DFT results

The (11-20) surface plane of CrMoWC3 (space group P3m1) (slab thickness = 8.5 Å) was studied in GGA-PBEsol, where its D(E) averaged from about 0.2 eV below to about 0.2 eV above EF equals 0.519 states/eV per atom.
Within r²SCAN, Au7PdNb (space group Imm2) is found to have a theoretical density of 16.82 g/cm3, a mean nearest-neighbor separation of 2.822 Å, a cell length a of 4.015 Å, a b lattice parameter of 8.798 Å, a c-axis length of 8.821 Å and an average distance d_avg from Pd to the 12 nearest atoms of 2.901 Å.
MgPd3P (space group P21/m) was studied in GGA-PBEsol, where its formation energy per atom equals -0.61 eV atom⁻¹.
Zn2In2S5 (space group R3m) was studied in PBEsol+D3(BJ), where its volume per atom equals 20.9 Å³/atom. Experimentally, it has a volume of 22.00 Å³/atom (diffraction).
Within GGA-PBEsol, the (10-10) surface of Y2FeCo3 (space group P63/mmc) (4.4 Å film) is found to have a net magnetization of 1.00 μ_B/atom.
InNiLa3S7 (space group P63) was studied in GGA-PBEsol (remark: not the ground state), where its highest spin magnetic moment among all atomic sites equals 1.195 μB.
Within r²SCAN+D3(BJ), ZnCu2Y (space group Pnma) is found to have a D(E) averaged from about 0.4 eV below to about 0.4 eV above EF of 0.489 states/eV per atom.
Within r²SCAN-L, Ag at the Au position in Au2Nb3 (space group I4/mmm) (site fraction 1/10) (remark: doubtful: it includes the strain energy of another functional's geometry) is found to have a ΔE_sub of 0.61 eV.